Simulation summary

| formula | symmetry | system | functional | result | expt. |
|---|---|---|---|---|---|
| α-GeTe | - | ε_[1-100] = -1%, uniaxial | r²SCAN | mean atomic volume 27.9 Å³ per atom | unstrained GeTe (Fm-3m): volume 26.81 Å³/atom (diffraction) |
| In2BiSbO8 | Immm, orthorhombic | - | TASK | calculated VBM–CBM gap 0.73 eV | - |